DFT results

According to LAK, a neutral germanium monovacancy in ordered Ge0.25Si0.75 (No. 31) (biaxial ε_∥ = +1.5% on (001), 32 atoms/cell) has a net spin moment of the cell of 2 μB and a largest spin moment on one atom of 0.173 μB.

According to PET-MAD-S 1.6 (machine-learned potential), zirconium diselenide (No. 194) (remark: doubtful: it includes the strain energy of another functional's geometry) has a formation energy of -1.41 eV per atom.

At the WC level, Pb3Si2C3 (No. 156) shows a computed band gap of 0.00 eV.

According to PBEsol, Sn2SO3 (No. 166) has a volume of 16.5 Å³ per atom.

According to PBEsol, a molybdenum-on-chromium substitution in rock salt chromium nitride (substitution level 1/16) (remark: not the ground state) has a substitution energy of -0.09 eV.

At the r2SCAN level, the (001) surface of HfWO4 (P21) (15.6 Å film) (remark: doubtful: it includes the strain energy of another functional's geometry) shows a surface energy of 2.43 J/m².

At the rev-vdW-DF2 level, neutral sulfur on the selenium site (site 3 of 3) in ordered W0.5Mo0.5S0.5Se1.5 (No. 156) (relative to the pure elements, supercell of 24 atoms) shows a formation energy of -0.52 eV.

According to LDA, the (100) surface of Ru3Co4 (C2/m) (8.2 Å film) has a work function of 5.18 eV.

According to PBE+D3(BJ), a sheet of TaHfSe4 (No. 10) (2 monolayers) has a mean distance to the nearest neighbour of 2.616 Å, a height between the outermost atoms of 9.391 Å and a mean spacing of the layers of 6.099 Å.

At the r2SCAN level, a lead-on-aluminum substitution in ordered Ga0.75Al0.25N (No. 215) (substitution level 1/4) shows a lattice constant a of 4.533 Å, a mean distance from the doped site to its 4 nearest neighbours of 2.252 Å and a change in volume per atom of 4.215 %.

At the PBE+D3(BJ) level, InGaSe3 (R3m) shows a computed smallest direct gap of 0.418 eV.

According to PBE+D3(BJ), an arsenic-on-selenium substitution in BiSbSeTe2 (No. 160) (7.69% As-doped) has a lattice constant a of 4.231 Å, a lattice constant c of 29.73 Å, a mean distance from the doped site to its 6 nearest neighbours of 2.968 Å and a change in volume per atom of 0.041 %.

At the PBE level, TlBiSe2 (R-3m) shows a formation energy of -0.45 eV per atom.

At the rev-vdW-DF2 level, a sheet of GeSb2Se2Te2 (R3m) (1 layer) shows a mean distance to the nearest neighbour of 2.869 Å, a height between the outermost atoms of 10.77 Å and a lattice constant a of 4.126 Å.

According to PBEsol, InAlO3 (R3c) (remark: without LO-TO splitting) has a highest zone-center phonon frequency of 677 cm⁻¹.

At the BLYP level, the (0001) surface of hexagonal vanadium disilicide (slab thickness = 6.3 Å) shows a density of states within about 0.2 eV of the Fermi level of 0.716 states/eV per atom, a spin polarisation near the Fermi level of -6.44 % and a largest spin moment on one atom of 1.134 μB.

According to PET-MAD-S 1.6 (machine-learned potential), HfNbAl6 (C2/m) has a bulk modulus of 116 GPa.

At the PBE level, neutral lithium on the sodium site in ordered Na0.5Li0.5AuGe (No. 44) (supercell of 24 atoms) shows a density of states within about 0.4 eV of the Fermi level of 0.264 states/eV per atom.

According to PBEsol, the (11-20) surface of HfMoN2 (P-6m2) (4.5 Å film) has a mean distance to the nearest neighbour of 2.033 Å, a distance between the film's outermost nuclei of 2.995 Å and a shortest distance between two atoms of 2.007 Å.

According to PBE+D3(BJ), BiSbTe3 (R3m) (remark: doubtful: the gap is so narrow that the bands may be crossed or inverted) has a computed smallest direct gap of 0.096 eV.

At the PBE level, ordered Sc0.25Al0.75N (No. 221) shows a volume of 9.4 Å³ per atom.

At the PBE level, rock salt cadmium telluride shows a lattice constant a of 6.127 Å, a density of 6.931 g/cm³, a mean distance to the nearest neighbour of 3.063 Å and a shortest distance between two atoms of 3.063 Å. Experiment gives CdTe (cubic, F-43m) a density of 5.86 g/cm³.

According to LDA, arsenic triselenide (No. 12) (remark: doubtful: it includes the strain energy of another functional's geometry) has a formation energy of -0.12 eV per atom. Experimentally, As2Se3 (P21/c) has a formation enthalpy of -0.178 eV per atom (at 298 K, by fluorine combustion calorimetry).

According to SCAN, Cu3Se2 (No. 8) (remark: doubtful) has a density of states within about 0.4 eV of the Fermi level of 0.572 states/eV per atom.

According to MEAM (force field), the (001) surface of B20 PtAl (P213) (7.4 Å film) has a surface energy of 1.26 J/m².

According to MACE-MPA-0 (machine-learned potential), a neutral oxygen monovacancy (next to 1 Al and 1 Ta) in STAS (Sr3Al3Si2TaO14) (relative to the pure elements, supercell of 46 atoms) has a formation energy of 6.26 eV.

According to PET-OMat-S (machine-learned potential), PdPtCo2 (No. 47) has a lowest optical phonon at the zone centre (negative if imaginary) of 91.16 cm⁻¹.

According to PBE, the (100) surface of WTiO5 (No. 31) (slab thickness = 9.5 Å) has a surface energy of 0.68 J/m².

According to HSE06@PBE, the (11-20) surface of Li2TaNbO6 (R-3) (10.4 Å film) (remark: doubtful: the cells may differ in a second way, such as a distortion that only some of them made, so their differences needn't come from the stated change) has an electron affinity of 2.88 eV.

According to PBE+D3(BJ), a sheet of Li4OI2 (No. 139) (1L nanosheet) has an ionization potential of 5.99 eV.

According to PBEsol+D3, a sheet of 4H-tin disulfide (No. 186) (1L nanosheet) has an ionization potential of 6.67 eV. When SnS2 (P-3m1) is measured, the ionisation energy is 6.44 eV (single crystal, 300 K, slight surface contamination, possible band bending, XPS).

At the r2SCAN level, the (010) surface of ordered Si0.5Sn0.5 (No. 44) (hydrogen-terminated film, 3.7 Å thick) shows a surface energy relative to the bulk and H2 molecules of 0.189 J/m².